NaTaO3 (Pnma): calculated and measured properties

Volume
- calculated, DFT-r2SCAN: 12.81 Å³/atom
- calculated, DFT-PBEsol: 12.9 Å³/atom
- experiment: 11.74 Å³/atom (diffraction)